Simulation summary

Formula	Symmetry	Case	Theory	E_vac − E_VBM [eV]	measured
trigonal kalsilite (KAlSiO4)	-	(11-20) facet, outermost layer O, subsurface KAlSiO, from the bulk band edges	r2SCAN	8.05	-
Al2Ge2O7	C2/c	(001) facet, outermost layer Al, subsurface 2 O, from the bulk band edges	HSE06	8.00	-
Lu2TiO5	Pnma	(210) facet, outermost layer 4 O, subsurface O, from the bulk band edges	HSE06	7.40	-
Na3AlS3	P2_1/c	(001) facet, outermost layer S, subsurface Na, from the bulk band edges	HSE06	5.74	-
Cs2NaInF6	Fm-3m	(100) surface, ending in half a plane of Cs over F, from the bulk band edges	r2SCAN	7.16	-
Ba2ZnSe3	Pnma	(001) facet, outermost layer Ba, subsurface Se, from the bulk band edges	r2SCAN+rVV10	4.28	-
Sc2SeS2	Immm	(103) facet, outermost layer S, subsurface Sc2Se, from the bulk band edges	HSE06	6.11	-
Sr3GaP3	Cmce	(100) surface, ending in 2 Sr over 2 P, from the bulk band edges	r2SCAN+rVV10	3.47	-
Cs2NaCrF6	R-3m	(0001) facet, outermost layer half a plane of Na, subsurface CsF3, from the bulk band edges	HSE06	4.95	-
Na3SbO3	I-43m	(110) facet, outermost layer 2 Na, subsurface 2 O, from the bulk band edges	r2SCAN	4.04	-
CsVF4	P2/c	(10-1) facet, outermost layer 3 F, subsurface 2 V, from the bulk band edges	r2SCAN+U	6.31	-
clinosafflorite (cobalt diarsenide)	-	(001) facet, outermost layer As, subsurface As and Co, from the bulk band edges	r2SCAN	5.03	-
KCaBr3	Pnma	(001) surface, ending in 2 Br over Br, from the bulk band edges	HSE06	7.74	-
zinc-blende magnesium telluride	-	(210) facet, outermost layer half a plane of Mg, subsurface Te, from the bulk band edges	HSE06	7.23	-
orthorhombic strontium stannate	Pnma	(100) facet, outermost layer O, subsurface SrSnO, from the bulk band edges	HSE06	7.58	SrSnO3 (Pnma): ionisation energy 7.923 eV (film, 11 nm, in situ UPS)
Y5GaS9	P-1	(11-1) facet, outermost layer Y5S9, subsurface 2 Ga, from the bulk band edges	r2SCAN+rVV10	5.83	-
La3Os2O10	C2/m	(111) facet, outermost layer half a plane of O, subsurface O, O, La, OsO, O and O, from the bulk band edges	r2SCAN	5.18	-
alpha-calcium nitride	-	(110) facet, outermost layer Ca2N, subsurface Ca2N2, from the bulk band edges	HSE06	3.44	-
CuMgZnF6	P4_2nm	(001) facet, outermost layer ZnF2, subsurface MgF2, from the bulk band edges	r2SCAN	6.23	-
cubic strontium hafnate	Pm-3m	(210) facet, outermost layer half a plane of SrO, subsurface HfO2, from the bulk band edges	HSE06	5.40	-
ZnVO3	Cmcm	(010) facet, outermost layer O, subsurface ZnV, from the bulk band edges	r2SCAN+U	6.78	-
BaZn2P2	I4/mmm	(103) surface, ending in Zn over P, from the bulk band edges	r2SCAN	3.79	BaZn2P2 (I4/mmm): ionisation energy 4.9 eV (powder, photoelectron yield spectroscopy)
LaRhS3	Pnma	(101) facet, outermost layer S, subsurface La, from the bulk band edges	r2SCAN	5.34	-
Nb2Ir2InSb	I-42d	(001) surface, ending in 2 Ir over Nb2InSb, from the bulk band edges	r2SCAN	4.69	-
ordered MgSe0.2S0.8	I4/mmm	(112) facet, outermost layer MgS, subsurface MgS, MgS and MgS, from the bulk band edges	HSE06	5.88	-
CuIn5S8	F-43m	(100) facet, outermost layer half a plane of Cu, subsurface 2 S, from the bulk band edges	HSE06	6.15	-
CsSbS2	P2_1/c	(110) facet, outermost layer Cs, subsurface S, from the bulk band edges	r2SCAN+rVV10	4.38	-
Ba2SiTe2Se2	P2_1/m	(001) facet, outermost layer Ba, subsurface Te, from the bulk band edges	HSE06	4.16	-
Ba2Cu2O5	Pna21	(011) surface, ending in Ba over O, from the bulk band edges	HSE06	4.49	-
MgZn2Se3	Cc	(010) facet, outermost layer MgZnSe2, subsurface MgZnSe2, from the bulk band edges	HSE06	6.41	-
SrCaYRuO6	Pc	(010) surface, ending in O over O and Ca, from the bulk band edges	HSE06	6.82	-
magnesium antimonate (MgSb2O6)	P4_2/mnm	(100) facet, outermost layer 3 O, subsurface MgSb2, from the bulk band edges	r2SCAN	8.60	-